DFT results

* Sc3Pt3CuGe2 (P-62m), (10-10) surface, 22.7 Å film: PET-MAD-S 1.6 (machine-learned potential) γ$_{surf}$ 1.9 J m-2
* GaHfPdRu (#119), neutral Ga vacancy (VGa), 32-atom cell: r2SCAN+SOC DOS within ~0.4 eV of E$_{F}$ 0.368 states/eV per atom
* Al$_{4}$IrPt$_{3}$Y$_{2}$ (#115), neutral Y vacancy (VY), 40-atom cell, from the pure elements: HSE06 (remark: doubtful: it includes the strain energy of another functional's geometry) formation energy 4.4 eV
* GeS (#186), isolated sheet, 3 layers: rev-vdW-DF2 (remark: doubtful) valence band maximum below the vacuum level 6.3 eV [observed: GeS (orthorhombic layered, Pnma): ionisation energy 5.74 eV (XPS)]
* Bi$_{2}$O$_{6}$Ru (#12), Ge at the Bi position (GeBi) (8-fold site), 1 in 8: HSE06 ΔE$_{sub}$ -1.7 eV
* CuF$_{5}$Hg (#2), neutral Hg-on-Cu antisite defect (HgCu), 28-atom cell: HSE06 (remark: doubtful: the moment doesn't fit the electron count, so bands are partly filled on this k-mesh) calculated largest energy gap near the Fermi level 1.429 eV, calculated ε(lowest unoccupied) − ε(highest occupied) 0.000 eV, M$_{tot}$ per cell 1.995 Bohr magnetons, largest single-site spin moment (m$_{max}$) 1.192 Bohr magnetons
* ordered PdAu$_{6}$Al$_{0.5}$In$_{0.5}$ (#65): PET-OMAD-S (machine-learned potential) bulk modulus B$_{0}$ 159 GPa
* BC$_{4}$CuN$_{4}$ (#215), vanadium at the Cu position, 1 in 4: PBEsol calculated largest energy gap near the Fermi level 0.852 eV
* Ge2ZrF8 (C2/m): r2SCAN-L (remark: doubtful: it includes the strain energy of another functional's geometry) ΔE$_{f}$ -2.9 eV atom⁻¹
* CaAuInGa (C2/m), (110) surface, 8.2 Å film: HSEsol+SOC calculated energy gap 0.0 eV
* HfMnAu4 (P4/mmm), (110) surface, 9.8 Å film: HSE06 (remark: doubtful: it includes the strain energy of another functional's geometry) γ$_{surf}$ 1.1 J m-2
* Cs$_{3}$FH$_{2}$ (#139): PBEsol ΔE$_{f}$ -1.0 eV atom⁻¹
* chalcopyrite ZnSnAs2 (I-42d), Pd substituting for Sn, 1 in 8: PBEsol (remark: doubtful) ΔE$_{sub}$ 1.1 eV
* HfK$_{2}$Se$_{4}$Sn (#10), Sb at the Sn position (SbSn), 1 in 4: BEEF-vdW (remark: doubtful: it includes the strain energy of another functional's geometry) ΔE$_{sub}$ 1.0 eV
* BiGa$_{2}$Ge(110) (#122), 4.2 Å film: r2SCAN+SOC electron work function 4.3 eV
* Al$_{2}$Co$_{2}$HfIr$_{2}$Mn (#115), Hg at the Al position (HgAl) (8-fold site), 1 in 8: PBEsol DOS within ~0.4 eV of E$_{F}$ 0.364 states/eV per atom, degree of spin polarisation around E$_{F}$ 49.67 %, M$_{tot}$ per cell 19.16 Bohr magnetons, largest single-site spin moment (m$_{max}$) 3.135 Bohr magnetons
* Pd$_{3}$Si (#82), Ag at the Pd position (AgPd) (14-fold site), 4.17% Ag: HSE06 DOS within ~0.4 eV of E$_{F}$ 0.311 states/eV per atom
* FeNi$_{2}$O$_{6}$Rh (#146), neutral Fe-on-Rh antisite defect (FeRh), 40-atom cell: r2SCAN average nearest-neighbor outward relaxation at the defect site 0.012 Å, maximum change in position of a host atom 0.069 Å
* Al$_{4}$CuNi$_{2}$Pt (#47), Fe at the Ni position (FeNi) (site 2 of 2), 1 in 8: PBEsol DOS within ~0.4 eV of E$_{F}$ 0.357 states/eV per atom, degree of spin polarisation around E$_{F}$ 0.00 %, M$_{tot}$ per cell 0.716 Bohr magnetons, largest single-site spin moment (m$_{max}$) 0.703 Bohr magnetons
* Ag$_{4}$Au$_{3}$Pt (#2), neutral Pt vacancy (VPt), 32-atom cell: r2SCAN average nearest-neighbor outward relaxation at the defect site -0.031 Å, maximum change in position of a host atom 0.069 Å
* RbCrC2O6 (R-3), B substituting for C, 1 in 8: DD-r2SCANH calculated largest energy gap near the Fermi level 3.566 eV, calculated ε(lowest unoccupied) − ε(highest occupied) 2.564 eV, M$_{tot}$ per cell 11 Bohr magnetons, largest single-site spin moment (m$_{max}$) 2.648 Bohr magnetons
* LaNNiSi(100) (#129), 3.8 Å film: PBEsol+DMFT highest long-lived on-site d-electron moment in the paramagnetic (PM) phase 0.027 Bohr magnetons, highest instantaneous on-site magnetic moment of the d electrons 0.969 Bohr magnetons, quasiparticle mass enhancement 1.099
* BaSr3Sb2O (I4mm), (100) surface, 5.0 Å film: PBEsol valence band maximum below the vacuum level 2.4 eV
* Ir$_{3}$Ru$_{2}$Zn (#123): PET-OMAD-S (machine-learned potential) isotropic shear modulus μ (Hill approximation) 169.7 GPa, Young's modulus (Voigt–Reuss–Hill average) 423.4 GPa, elastic constant C$_{11}$ 591.0 GPa, elastic constant C$_{12}$ 118.0 GPa, elastic constant C$_{13}$ 178.5 GPa, elastic constant C$_{33}$ 402.2 GPa